{"formula": "sphalerite-type CdSe", "xc": "DFT-PBE", "cell volume per atom [Å³/atom]": 29.6, "experimental value": "CdSe (P63mc): volume 28.05 Å³/atom (diffraction)"}
{"formula": "NbMoPt₄Si₆", "sg": "Pm", "case": "uniaxial [010] strain of -1.5%", "xc": "MACE-MPA-0 (machine-learned potential)", "cell volume per atom [Å³/atom]": 14.9}
{"formula": "FeAsS", "sg": "P2₁/c", "case": "under biaxial strain of -2% in the (100) plane", "xc": "DFT-PBEsol", "cell volume per atom [Å³/atom]": 13.5, "experimental value": "unstrained FeAsS (P21/c): volume 14.62 Å³/atom (diffraction)"}
{"formula": "B3 AgBr", "xc": "GFN1-xTB (tight binding)", "cell volume per atom [Å³/atom]": 31.6, "experimental value": "AgBr (Fm-3m): volume 24.07 Å³/atom (diffraction)"}
{"formula": "Sc2InGaO6", "sg": "P-3m1", "xc": "vdW-DF-C09", "cell volume per atom [Å³/atom]": 12.3}
{"formula": "Mg4Se3S", "sg": "P-43m", "xc": "DFT-PBEsol", "cell volume per atom [Å³/atom]": 25.2}
{"formula": "GeSiO₄", "sg": "Cmmm", "case": "under biaxial strain of +2% in the (001) plane", "xc": "DFT-PBEsol", "cell volume per atom [Å³/atom]": 8.9}
{"formula": "SmLa", "sg": "P4/mmm", "xc": "DFT-PBEsol", "cell volume per atom [Å³/atom]": 33.2}
{"formula": "FeSb", "sg": "P6₃/mmc", "xc": "DFT-PBEsol", "remark": "doubtful", "cell volume per atom [Å³/atom]": 16.4}
{"formula": "SnGe₃Te₄", "sg": "Pm", "xc": "SevenNet-l3i5 (machine-learned potential)", "cell volume per atom [Å³/atom]": 29.9}
{"formula": "YbScSi₂", "sg": "Amm2", "case": "under biaxial strain of +1.5% in the (100) plane", "xc": "DFT-PBE", "cell volume per atom [Å³/atom]": 21.0}
{"formula": "cubic SrRuO3", "sg": "Pm-3m", "xc": "CHGNet 0.3.0 (machine-learned potential)", "cell volume per atom [Å³/atom]": 12.6, "experimental value": "SrRuO3 (Pnma): volume 12.08 Å³/atom (diffraction)"}
{"formula": "Hf₃Sn₃N₈", "sg": "R-3m", "case": "under biaxial strain of -2% in the (11-20) plane", "xc": "PET-MAD-S 1.6 (machine-learned potential)", "cell volume per atom [Å³/atom]": 12.8}
{"formula": "Sr₃Nb₂HfO₉", "sg": "P-3m1", "xc": "SevenNet-l3i5 (machine-learned potential)", "cell volume per atom [Å³/atom]": 13.9}
{"formula": "hcp Ta", "sg": "P63/mmc", "xc": "PET-OMAD-S (machine-learned potential)", "cell volume per atom [Å³/atom]": 18.2, "experimental value": "Ta (P-421m): volume 18.34 Å³/atom (diffraction)"}
{"formula": "Zn₆GaAl₃O₁₂", "sg": "Cm", "xc": "DFT-PBE", "cell volume per atom [Å³/atom]": 11.0}
{"formula": "rock salt ZrN", "case": "uniaxial [001] strain of +0.75%", "xc": "DFT-PBEsol", "cell volume per atom [Å³/atom]": 11.9, "experimental value": "unstrained ZrN (Fm-3m): volume 11.99 Å³/atom (diffraction)"}
{"formula": "V₂W₂CN₃", "sg": "Pmm2", "case": "under biaxial strain of -1% in the (001) plane", "xc": "MACE-MPA-0 (machine-learned potential)", "cell volume per atom [Å³/atom]": 9.4}
{"formula": "GeS", "sg": "R3m", "case": "uniaxial [0001] strain of +2%", "xc": "DFT-PBEsol", "cell volume per atom [Å³/atom]": 19.6, "experimental value": "unstrained GeS (Pnma): volume 20.48 Å³/atom (diffraction)"}
{"formula": "wurtzite InN", "xc": "PBEsol+D3(BJ)", "cell volume per atom [Å³/atom]": 15.6, "experimental value": "volume 15.39 Å³/atom (diffraction)"}
{"formula": "Ru₂Nb₃N₅", "sg": "R-3m", "case": "under 6 GPa", "xc": "DFT-PBE", "cell volume per atom [Å³/atom]": 10.2}
{"formula": "Y₂InGa₃N₆", "sg": "P31m", "case": "under biaxial strain of -1% in the (0001) plane", "xc": "DFT-PBEsol", "cell volume per atom [Å³/atom]": 14.0}
{"formula": "HfTa₂ZrSi₄", "sg": "Pmm2", "case": "under biaxial strain of +3% in the (001) plane", "xc": "DFT-r2SCAN", "cell volume per atom [Å³/atom]": 17.3}
{"formula": "IrRh₂Al₃", "sg": "C2/m", "case": "under biaxial strain of -3.6% in the (001) plane", "xc": "PET-OMat-S (machine-learned potential)", "cell volume per atom [Å³/atom]": 13.0}